How well do first-principles methods describe RbPb (I41/acd)?

Volume
- calculated, r²SCAN+rVV10: 42.55 Å³/atom
- calculated, DFT (r2SCAN): 44.25 Å³/atom
- expt.: 42.93 Å³/atom (295 K, diffraction)